intermetallic MgAg3, (111) surface slab, about 7 Å thick, with Cd for the outermost Mg | LDA (remark: doubtful) | mean density of states in a window of roughly ±0.2 eV centred on EF: 0.389 states/eV per atom
Ge3Si (space group R3m, No. 160), (11-20)-oriented surface, 6.0 Å film, hydrogen-capped | HSE06@PBE | calculated band-gap energy: 2.11 eV
Ca3LaSi8 (space group P-4m2), neutral Ca vacancy (site 2 of 2), 24-atom cell | r²SCAN | mean density of states in a window of roughly ±0.4 eV centred on EF: 0.312 states/eV per atom
Hf2S2SeTe (space group P3m1, No. 156) | r²SCAN+D3(BJ) | ΔHf: -1.57 eV/atom
CaGaGeH (space group P3m1, No. 156) | r²SCAN | mean atomic volume: 17.5 Å³/atom [experiment: volume 17.90 Å³/atom (diffraction)]
Pb4SSeTe2 (space group C2/m, No. 12) | PBEsol (remark: doubtful) | direction-averaged hole mass mh (harmonic mean): 0.106 m₀
zinc monoselenide (space group P4/nmm, No. 129), two-dimensional crystal, 2 layers | HSE06@PBE | calculated lowest direct bandgap: 2.970 eV [experiment: bulk ZnSe (F-43m): band gap 2.7 eV (bulk)]
lead ruthenium oxide (PbRuO4) (space group P-42_1m, No. 113), (100)-oriented surface, 7.1 Å film | LDA | work function φ: 5.61 eV
β-elemental tin, (100)-oriented surface, 17.3 Å film | r²SCAN+SOC | work function φ: 4.10 eV [experiment: work function 4.4 eV ((100) face)]
NiAs-type chromium(II) telluride (space group P6_3/mmc, No. 194), (11-20)-oriented surface, 4.1 Å film | PBE | work function φ: 4.26 eV
Hf3ZrNb2N6 (space group P3m1), neutral N vacancy (site 1 of 6), 36-atom cell, from the pure elements | PBE | formation enthalpy: 3.24 eV
GeHf2O6 (space group C222, No. 21) | rSCAN | calculated band-gap energy: 4.80 eV
B2 cerium monotelluride, (110)-oriented surface, 8.0 Å film | MACE-MPA-0 (machine-learned potential) | surface energy per unit area: 0.56 J m-2
intermetallic EuAl4 (space group I4/mmm, No. 139), (100)-oriented surface, 4.3 Å film | PBE (remark: doubtful) | mean density of states in a window of roughly ±0.2 eV centred on EF: 1.104 states/eV per atom | electron spin polarization in an energy window around EF: 55.84 %
RuO2 (space group P42/mnm), (100) surface, 8.9 Å film | MACE-MPA-0 (machine-learned potential) | surface energy per unit area: 1.32 J m-2
monoclinic bismuth antimonate (space group C2/c, No. 15) | SevenNet-0 (machine-learned potential) | mean atomic volume: 14.0 Å³/atom [experiment: volume 12.86 Å³/atom (293 K, diffraction)]